Lattice constant c: theory against experiment

NaMgSb (P4/nmm): calculated: PBEsol 7.623 Å; r²SCAN 7.635 Å; PBE 7.703 Å | measured: 7.64 Å
Mg2Mo3O8 (P63mc): calculated: r²SCAN 10.34 Å | measured: 9.877 Å (293 K, diffraction)
Mg2PrCu9 (P63/mmc): calculated: LDA 15.77 Å | measured: 16.26 Å (hexagonal, ordered CeNi3-derived, 300 K, powder x-ray diffraction)
GeBi2Te4 (R-3m): calculated: rev-vdW-DF2 41.41 Å; rVV10 41.88 Å; PBE 40.61 Å | measured: 41.358 Å (powder XRD); 41.27 Å (trigonal); 41.259 Å (trigonal, XRD)
LiCdBO3 (P-6): calculated: r²SCAN 3.254 Å | measured: 3.264 Å (hexagonal, single crystal, X-ray diffraction); 3.259 Å (diffraction)
Sc2Ir5NiB2 (P4/mbm): calculated: PBE 3.026 Å | measured: 3.095 Å (298 K)
Sr2NCl (R-3m): calculated: PBE 21.33 Å; r²SCAN 21.1 Å; PBEsol 20.95 Å | measured: 20.898 Å (powder diffraction)
IrF3 (R-3c): calculated: HSE06 13.7 Å; r²SCAN 13.72 Å; PBEsol 13.74 Å | measured: 13.83 Å (VF3 type); 13.819 Å (VF3 type)
rhombohedral Cs4PbBr6: calculated: HSE06 17.48 Å; r²SCAN 17.43 Å; PBEsol 17.14 Å | measured: 17.303 Å (single crystal, single-crystal X-ray diffraction)
MgB2H8 (P42nm): calculated: r²SCAN 5.586 Å | measured: 6.15 Å (synchrotron powder X-ray diffraction); 6.147 Å (δ)
BaPr2MnS5 (I4/mcm): calculated: PBE 13.69 Å | measured: 13.8 Å (diffraction)
LuNi5 (P6/mmm): calculated: PBEsol 3.896 Å; r²SCAN 3.912 Å; PBE 3.957 Å | measured: 3.961 Å
VCl3 (R-3): calculated: PBEsol 18.27 Å; PBE0 20.22 Å; r²SCAN 18.12 Å | measured: 17.34 Å (FeCl3 type, X-ray powder diffraction); 17.45 Å (hexagonal, 298 K); 17.38 Å (DO5)
KPtF6 (R-3): calculated: r²SCAN 7.255 Å | measured: 7.4 Å (powder XRD)
CsSr2Nb3O10 (P4/mmm): calculated: r²SCAN 15.41 Å | measured: 15.414 Å (diffraction)
NbTe4 (P4/mcc): calculated: PBEsol 6.774 Å; PBE 6.93 Å; r²SCAN 6.939 Å | measured: 6.837 Å (subcell of superstructure); 6.836 Å (295 K, powder XRD)